First-principles data

According to r²SCANh, X2-Y2SiO5 (C2/c) (+2% biaxial strain parallel to (001), zero out-of-plane strain) has a theoretical E_g^dir of 6.090 eV. When unstrained Y2SiO5 (C2/c) is measured, the optical gap is 6.69 eV (8 K). According to DD-r²SCANH, Na2H4AlO4Cl (P4/nmm) has a theoretical E_g^dir of 9.076 eV. According to HSE06+D3(BJ), naphthalene (C10H8) has a theoretical E_g^dir of 4.059 eV. Experiment gives C10H8 (P21/c) a band gap of 5.0 eV (lower end of the quoted range of measured gaps). At the GW (G0W0 from HSE06) level, Rb3AlF6 (I4/mmm) shows a theoretical E_g^dir of 9.813 eV. At the RS-DDH level, C22H12S4 (P-1) (pressurized to 4 GPa) shows a theoretical E_g^dir of 2.484 eV. At the DFT (r2SCAN) level, CdZn2STe2 (C222) (+1% biaxial strain in the (001) plane) shows a theoretical E_g^dir of 0.493 eV. According to DFT-PBEsol, ordered Sc0.375Ga0.125Al0.5N (Cm) (+1% (010) biaxial strain) has a theoretical E_g^dir of 3.188 eV. At the mBJ level, C8H10N2O6 (P1) (-1.2% strain applied along the [100] axis) shows a theoretical E_g^dir of 4.181 eV.